First-principles data

HSE06+D3 run on GaCsS2-mC16 finished: calculated minimum direct band gap = 4.53 eV, calculated Eg (with SOC) = 4.51 eV, theoretical density = 3.78 g cm⁻³, formation energy with respect to competing phases = 37 meV/atom
HSE06 run on Dion–Jacobson layered perovskite Nb3Ba2CsO10 finished: calculated minimum direct band gap = 3.20 eV
HSE06 run on BiSb (R3m) finished: calculated minimum direct band gap = 0.46 eV
HSE06 run on ScBi3O6 (#148) finished: calculated minimum direct band gap = 3.32 eV
HSE06 run on Cu2GeSeS2 (#9) finished: calculated minimum direct band gap = 1.09 eV, calculated Eg (with SOC) = 1.08 eV
HSE06 run on GaScZnO4 (#160) finished: calculated minimum direct band gap = 4.25 eV
HSE06 run on SrZnO2 (strontium zinc oxide) (#62) finished: calculated minimum direct band gap = 3.90 eV, calculated Eg (with SOC) = 3.90 eV; vs expt.: SrZnO2 (Pnma): band gap = 3.95 eV (nanostructure, optical absorption edge)
HSE06 run on Li3BN2 (lithium boron nitride) (#136) finished: calculated minimum direct band gap = 5.24 eV
HSE06 run on Ta2BaK2O7 (#139) finished: calculated minimum direct band gap = 3.93 eV, calculated Eg (with SOC) = 3.57 eV
HSE06 run on Ba3Te4O11 (#2) finished: calculated minimum direct band gap = 4.43 eV
HSE06+D3 run on PtGeSe (#29) finished: calculated minimum direct band gap = 1.59 eV, calculated Eg (with SOC) = 1.09 eV, theoretical density = 10.88 g cm⁻³, formation energy with respect to competing phases = -204 meV/atom; vs expt.: density = 10.57 g/cm³ (X-ray density)
HSE06 run on CuErBaS3 (#63) (remark: 4f levels left out) finished: calculated minimum direct band gap = 2.38 eV, calculated Eg (with SOC) = 2.11 eV
HSE06 run on Sr2PbO4-type cadmium stannate finished: calculated minimum direct band gap = 2.09 eV, calculated Eg (with SOC) = 2.05 eV
HSE06 run on Ca2HoTaO6 (P21/c) (remark: 4f levels left out) finished: calculated minimum direct band gap = 5.73 eV
r²SCAN+rVV10 run on wurtz-stannite MgCu2SiSe4 finished: calculated minimum direct band gap = 1.36 eV
HSE06 run on CdHfO3 (R-3) finished: calculated minimum direct band gap = 4.75 eV, calculated Eg (with SOC) = 4.57 eV
HSE06+D3 run on ordered Hg0.5Cd0.5O (#12) finished: calculated minimum direct band gap = 2.09 eV, calculated Eg (with SOC) = 2.10 eV, theoretical density = 9.49 g cm⁻³, formation energy with respect to competing phases = -10 meV/atom
HSE06 run on TlNa3Br6 (#14) finished: calculated minimum direct band gap = 2.69 eV
HSE06 run on In4Se3 (tetraindium triselenide) (#58) finished: calculated minimum direct band gap = 0.62 eV; vs expt.: band gap = 0.65 eV (approximate)
HSE06 run on LiAs (lithium monoarsenide) (#14) finished: calculated minimum direct band gap = 1.22 eV, calculated Eg (with SOC) = 0.99 eV
HSE06 run on ZrOS (P213) finished: calculated minimum direct band gap = 4.24 eV
HSE06 run on SrTeO4 (strontium tellurate) (#60) finished: calculated minimum direct band gap = 4.43 eV
HSE06 run on ordered Sn0.5Ge0.5Se (#26) finished: calculated minimum direct band gap = 1.40 eV, calculated Eg (with SOC) = 0.99 eV
HSE06 run on NbLi7O6 (#1) finished: calculated minimum direct band gap = 5.72 eV, calculated Eg (with SOC) = 5.50 eV, theoretical density = 3.17 g cm⁻³, formation energy with respect to competing phases = 20 meV/atom